At the SevenNet-0 (machine-learned potential) level, the silver gallium oxide AgGaO2 [I-42d] (+2.4% axial strain in the [110] direction) shows a V/N of 14.1 Å³/atom. Experimentally, unstrained AgGaO2 (Pna21) has a volume of 13.59 Å³/atom (293 K, diffraction). At the DFT-PBEsol level, chalcopyrite CuBS2 (-0.5% axial strain in the [110] direction) shows a V/N of 13.7 Å³/atom. At the DFT-PBEsol level, Zr4Ti4SiGe3 [I4mm] shows a V/N of 17.5 Å³/atom. According to MACE-MPA-0 (machine-learned potential), the Pt-Au compound PtAu [P4/nmm] has a V/N of 16.8 Å³/atom. According to r²SCAN+D3(BJ), KBC [P63/mmc] has a heat of formation of 0.08 eV per atom. At the PET-OMat-S (machine-learned potential) level, B3PSb2 [P3m1] shows a heat of formation of 0.25 eV per atom. According to GFN1-xTB (tight binding), Si2SnGe [Fmm2] has a V/N of 25.9 Å³/atom. According to HISS, the Zr-Au-Cu compound Zr2AuCu [P4/mmm] (remark: doubtful) has a density of states within about 0.2 eV of the Fermi energy of 0.888 states/eV per atom. At the HISS level, the Li-Zn-Ga-Mg compound LiZn2GaMg [I-4m2] shows a V/N of 19.2 Å³/atom. According to DFT-PBEsol, K2NaH2F [Cm] (biaxially strained by -1.2% in the (001) plane) has a min. optical phonon freq. at Γ (imag. as negative) of 59.59 cm⁻¹, a direction-averaged optical dielectric constant of 2.643 and a directionally averaged long-wavelength refractive index of 1.626. According to hybrid DFT (HSE06), Cr3Ir [Pm-3n] has a heat of formation of 0.83 eV per atom. At the hybrid DFT (HSE06) level, the Li-Y-Ag compound LiY2Ag [P4/mmm] shows a bulk modulus K of 45 GPa.